Ga2AlSb3 in #156, (11-20) face, 6.6 Å thick film; r²SCAN; theoretical minimum direct energy gap: 0.660 eV
SrCaGe in #62, (001) face, 9.2 Å thick film; HSE06@PBE; theoretical minimum direct energy gap: 0.429 eV
CaZn2P2 in #164, (11-20) face, 4.0 Å thick film; PBEsol; theoretical minimum direct energy gap: 1.711 eV
MgSiN2 in #166, (11-20) face, 7.1 Å thick film; PBEsol; theoretical minimum direct energy gap: 1.321 eV [expt.: MgSiN2 (Pna21): smallest direct gap = 6.35 eV (film, optical transmittance)]
SnGeO4 in #113, (001) face, 12.2 Å thick film; PBE (remark: doubtful: the gap is so narrow that the bands may be crossed or inverted); theoretical minimum direct energy gap: 0.065 eV
wurtzite ZnTe in P63mc, (10-10) surface, 15.1 Å film; HSE06@PBE; theoretical minimum direct energy gap: 2.290 eV [expt.: ZnTe (P63mc): band gap = 2.3 eV (nanostructure, micro-photoluminescence of single nanowires at room temperature)]
rutile TiO2, (001) face, 7.4 Å thick film; HSE06; theoretical minimum direct energy gap: 3.209 eV [expt.: bulk TiO2 (rutile, P42/mnm): smallest direct gap = 3.2 eV]
Sc2InN3 in #164; LDA; theoretical minimum direct energy gap: 2.012 eV